Computed values

## cubic perovskite SrNbO3 (Pm-3m), -2.25% biaxial strain in the (110) plane, other dimensions held
GGA-PBEsol results
average nearest-neighbor distance: 2.136 Å
minimum first-shell distance around O: 1.964 Å
largest O–ligand distance in the first coordination shell: 1.987 Å

## wurtzite BN
HSE results
calculated smallest direct gap: 9.873 eV
lab value: BN (hexagonal layered, P63/mmc): smallest direct gap 6.36 eV (film, 300 K, photocurrent excitation spectroscopy)

## delta-WN, biaxial ε∥ = -1%, (11-20) plane
SCAN results
volume: 9.9 Å^3/atom
lab value: unstrained WN (P-6m2): volume 10.23 Å³/atom (diffraction)

## NbMo3C2N2 (P3m1)
PET-MAD-S 1.6 (machine-learned potential) results
volume: 10.5 Å^3/atom